zirconium monotelluride (ZrTe) (space group P4/nmm) / optB88-vdW / volume per atom: 27 Å3/atom [experiment: ZrTe (P-6m2): volume 23.63 Å³/atom (diffraction)]
copper(III) fluoride (CuF3) (space group P6_322), -1% biaxial strain in the (10-10) plane / PET-MAD-S 1.6 (machine-learned potential) / volume per atom: 11 Å3/atom
NbTaSr2O7 (space group Cm), -3% biaxial strain in the (001) plane / SevenNet-l3i5 (machine-learned potential) / volume per atom: 18 Å3/atom
SrMg2AsP (space group P3m1), 3 + 3 superlattice / PBEsol+D3 / volume per atom: 23 Å3/atom
Cu6ZrSc (space group P4/mmm) / r2SCAN+SOC / volume per atom: 15 Å3/atom
SnSc2SrO6 (space group R3), at 4 GPa / PET-MAD-S 1.6 (machine-learned potential) / volume per atom: 13 Å3/atom
Ga5Y3O4 (space group C2) / DFT (r2SCAN) / volume per atom: 18 Å3/atom
Rh2Sb (space group Fm-3m) / BEEF-vdW / volume per atom: 19 Å3/atom [experiment: Rh2Sb (Pnma): volume 15.89 Å³/atom (diffraction)]
PbSi3C3Sn (space group Pm), +2% biaxial strain in the (001) plane / mBEEF / volume per atom: 16 Å3/atom
Be3CdS3Se (space group Pmm2) / DFT (PBEsol) / volume per atom: 17 Å3/atom
ZrLiSe2 (space group P-3m1), -0.75% uniaxial strain along [0001] / DFT (PBEsol) / volume per atom: 19 Å3/atom
PdNi2In (space group P4/mmm) / DFT (r2SCAN) / volume per atom: 14 Å3/atom